{"formula": "PtAgCu3", "sg": "R3m", "xc": "MACE-MPA-0 (machine-learned potential)", "B_0 [GPa]": 145}
{"formula": "orthorhombic Ca2MgSbBi", "sg": "Cmc21", "xc": "r²SCAN", "unit-cell parameter a [Å]": 4.689, "unit-cell edge length b [Å]": 17.62, "lattice parameter c [Å]": 7.412, "ρ [g/cm3]": 4.719, "⟨d_NN⟩ [Å]": 3.009}
{"formula": "cubic Hf2PdGa", "sg": "Fm-3m", "xc": "PET-MAD-S 1.6 (machine-learned potential)", "remark": "without LO-TO splitting", "highest-frequency Γ mode without LO–TO splitting [cm^-1]": 178}
{"formula": "orthorhombic TaZr2TiN2", "sg": "Amm2", "xc": "SevenNet-0 (machine-learned potential)", "remark": "without LO-TO splitting", "highest-frequency Γ mode without LO–TO splitting [cm^-1]": 525}
{"formula": "monoclinic ordered WTe0.25Se1.75", "sg": "Cm", "xc": "rVV10", "heat of formation [eV per atom]": -0.39}
{"formula": "In3GaPSb3", "sg": "Pm", "xc": "SOGGA", "θ_D^el [K]": 212.9}
{"formula": "orthorhombic TiAuInGa", "sg": "Pmmm", "xc": "LDA", "electronic density of states near the Fermi level (within about 0.4 eV) [states/eV per atom]": 0.524}
{"formula": "hexagonal WTiS2Se2", "sg": "P-6m2", "xc": "rVV10", "electronic density of states near the Fermi level (within about 0.2 eV) [states/eV per atom]": 0.196, "G_VRH [GPa]": 24.16, "E_Hill [GPa]": 62.26, "elastic constant C11 [GPa]": 152.4, "elastic constant C12 [GPa]": 54.04, "elastic constant C13 [GPa]": 12.32}
{"formula": "monoclinic Cs2BaCd2Se4", "sg": "C2/m", "xc": "DD-RSH-CAM", "calculated smallest valence-to-conduction band gap at the same k-point [eV]": 3.124}
{"formula": "tetragonal Sr2Cu2CdO2S2", "sg": "I4/mmm", "xc": "r²SCAN", "cell volume per atom [A^3/atom]": 17.1}
{"formula": "Cr2Ir", "sg": "Cmcm", "xc": "HISS", "electronic density of states near the Fermi level (within about 0.2 eV) [states/eV per atom]": 0.466}
{"formula": "monoclinic VSeBr", "sg": "P21/m", "case": "at 6 GPa", "xc": "r²SCAN+D3(BJ)", "largest local spin magnetic moment μ_spin [μ_B]": 1.919}
{"formula": "tetragonal ordered Mg0.75Cd0.25O", "sg": "P4/mmm", "case": "on the lattice of Mg3ZnO4", "xc": "HSE06", "calculated band gap E_g [eV]": 3.32}
{"formula": "tetragonal NiPtCu8", "sg": "P4/m", "xc": "EAM (force field)", "B_0 [GPa]": 140}
{"formula": "Mg2ZnC3N6", "sg": "C2/m", "case": "at 16 GPa", "xc": "PBEsol", "remark": "without LO-TO splitting", "highest-frequency Γ mode without LO–TO splitting [cm^-1]": 2185}
{"formula": "rhombohedral ordered Ge0.625Si0.375", "sg": "R3m", "xc": "r²SCAN", "calculated band gap E_g [eV]": 0.74}
{"formula": "monoclinic Ag2CO3", "case": "at 7.5 GPa", "xc": "CAM-B3LYP", "cell volume per atom [A^3/atom]": 11.7, "expt.": "Ag2CO3 (P21/m) at ambient pressure: volume 12.57 Å³/atom (diffraction)"}
{"formula": "cubic MgScZnNi", "sg": "F-43m", "xc": "PBEsol", "elastic constant C44 [GPa]": 60.86, "polarization-averaged intraband plasma energy [eV]": 5.420, "ρ_0λ averaged over transport directions [10⁻¹⁶ Ω m²]": 9.141, "Hill-averaged Poisson ratio": 0.295, "longitudinal wave speed c_L in a polycrystal [km/s]": 5.372, "polycrystalline shear wave velocity [km/s]": 2.895}
{"formula": "tetragonal Ba4ZnIn", "sg": "P4/mmm", "xc": "r²SCAN", "room-temperature resistivity [μΩ-cm]": 49.2}
{"formula": "orthorhombic Pd4Au", "sg": "Immm", "case": "+1% biaxial strain in the (010) plane", "xc": "HSE06", "cell volume per atom [A^3/atom]": 15.5}
{"formula": "tetragonal ZrPt2Cu", "sg": "I4/mmm", "xc": "SevenNet-0 (machine-learned potential)", "G_VRH [GPa]": 37.46, "E_Hill [GPa]": 105.8, "elastic constant C11 [GPa]": 224.1, "elastic constant C12 [GPa]": 197.8, "elastic constant C13 [GPa]": 173.8, "elastic constant C33 [GPa]": 287.7}
{"formula": "tetragonal K2HgTe2", "sg": "I4/mmm", "xc": "evGW0@r²SCAN", "calculated band gap E_g [eV]": 3.32}
{"formula": "AgRhPbS4", "sg": "Imma", "xc": "PET-OMAD-S (machine-learned potential)", "softest optical mode frequency at q = 0 (negative if unstable) [cm^-1]": 41.55, "Tr(κ_L)/3 at 300 K [W/mK]": 2.601, "direction-averaged lattice contribution to the thermal conductivity at 300 K with every element isotopically pure [W/mK]": 2.609}
{"formula": "MoPt2-type VNi2", "case": "-2.4% biaxial strain in the (001) plane", "xc": "r²SCAN", "unit-cell parameter a [Å]": 2.443, "unit-cell edge length b [Å]": 3.446, "lattice parameter c [Å]": 7.680, "ρ [g/cm3]": 8.647, "⟨d_NN⟩ [Å]": 2.443, "minimum distance from Ni to its nearest neighbors [Å]": 2.443, "expt.": "VNi2 (Immm): a = 2.559, b = 3.549, c = 7.641 Å (diffraction, on the paper's own axes)"}